DFT results

CdSnO3 in C2/m | HSE06@PBE | calculated band gap: 2.3 eV; vs experiment: CdSnO3 (Pnma): band gap 3.0 eV (powder)
magnesium nickel iron oxide MgNiFe4O8 in R3m | PBE+U | calculated band gap: 1.7 eV; vs experiment: MgNiFe4O8 (alloy, Fd-3m): band gap 1.85 eV (nanostructure, diffuse reflectance)
K2NiF4-type Sr2SnO4 in I4/mmm | HSE06@PBE | calculated band gap: 4.5 eV; vs experiment: Sr2SnO4 (Cmce): optical gap 4.6 eV (roughly, at an unstated temperature, by optical absorption)
GaAl7P8 in Pm, +2% uniaxial strain along [010], other dimensions held | optB88-vdW | calculated band gap: 1.7 eV
tantalum molybdenum nitride TaMo3N4 in C2/m | revPBE+SOC | calculated band gap: 0.0 eV
TiSi2O6 in C222, +1% biaxial strain in the (001) plane | PBE0 | calculated band gap: 6.6 eV
AlB2Sb3 in Fmm2 | PBE+rVV10L | calculated band gap: 0.0 eV
Al2PAs in R3m | PBE0 | calculated band gap: 2.8 eV
ZrMoO4F2 in Pmmm | r²SCAN | calculated band gap: 0.0 eV
Ni-Cu-Al compound NiCu2Al2 in R3m | LAK | calculated band gap: 0.0 eV
titanium phosphide Ti2P in P-62m | PW91 | calculated band gap: 0.0 eV
Li5SbO in F-43m | GGA-PBEsol | calculated band gap: 0.8 eV
layered Li2MnO3 in C2/m | PW91 (remark: not the ground state) | calculated band gap: 1.5 eV; vs experiment: band gap 2.17 eV (powder, diffuse reflectance)
Fe-Co-Ni compound Fe6CoNi5 in P4/mmm, biaxially strained by +3% in the (001) plane, cell otherwise fixed | GGA-PBEsol | calculated band gap: 0.0 eV
strontium tin molybdenum oxide SrSnMoO6 in P312, at the lattice parameters of CaSnMoO6 | GGA-PBE | calculated band gap: 2.0 eV
InGa2As3 in I-4m2, -1.6% biaxial strain in the (001) plane | RPBE | calculated band gap: 0.0 eV
Na4IrO4 in I4/m, at 5 GPa | PW91 | calculated band gap: 0.0 eV
AsAl2BN4 in Pm | r²SCAN+D3(BJ) | calculated band gap: 1.6 eV
tantalum niobium vanadium carbide Ta2NbVC3 in R3m, at 10 GPa | LAK | calculated band gap: 0.0 eV
CrSbCl in P3m1 | r²SCAN+rVV10 (remark: not the ground state) | calculated band gap: 0.0 eV
Pb-Sn-Bi compound PbSnBi2 in R3m, at the lattice parameters of PbSnSb2 | PBE+D3(BJ) | calculated band gap: 0.0 eV
willemite-II Si3N4 in I-43d | PW91 | calculated band gap: 3.9 eV; vs experiment: Si3N4 (amorphous): band gap 5.0 eV (298 K)
Zr2GeSiO8 in Cmm2 | GGA-PBE | calculated band gap: 2.4 eV
rhombohedral GeTe, under uniaxial strain of +0.5% in the [11-20] direction | GGA-PBEsol | calculated band gap: 0.4 eV; vs experiment: unstrained GeTe (R3m): optical gap 0.5 eV
Li2ZrTeO6 in R3 | HSE06 | calculated band gap: 4.4 eV; vs experiment: band gap 4.06 eV
HfTiO4 in Pnc2, +2.4% biaxial strain in the (001) plane, other dimensions held | GGA-PBEsol | calculated band gap: 2.9 eV; vs experiment: HfTiO4 (orthorhombic, Pbcn): optical gap 3.42 eV (nanostructure, nanocrystalline sputtered film, allowed indirect transition, optical transmission)
silver thorium copper sulfide AgThCuS3 in Cmcm, at the lattice parameters of KThCuS3 | HSE06 | calculated band gap: 2.8 eV
HgMnF4 in P-43m | GGA-PBEsol | calculated band gap: 0.0 eV
platinum palladium silicide Pt3PdSi4 in Pmc21, uniaxially strained by -1.5% along [100], zero transverse strain | GGA-PBEsol | calculated band gap: 0.0 eV
HFeO2 in Cm | vdW-DF-C09 | calculated band gap: 0.0 eV
mercury zinc selenide HgZnSe2 in P3m1 | HSE06 | calculated band gap: 0.8 eV
In4Se3S in P3m1 | r²SCAN+rVV10 | calculated band gap: 0.9 eV